Computed values

Crystal  Space group  Case  Method  Remark  Ionization potential [eV]  lab value
monoclinic ordered InSe$_{0.5}$S$_{0.5}$  No. 8  2D sheet, 2-layer  PBE+D3(BJ)  doubtful  5.77  -
orthorhombic Sb$_2$Se$_3$  No. 62  2D sheet, 2-layer  vdW-DF-cx  -  5.08  Sb2Se3 (orthorhombic, Pbnm setting, Pnma): ionisation energy 5.13 eV ((100) face, XPS valence band edge and secondary electron cut-off)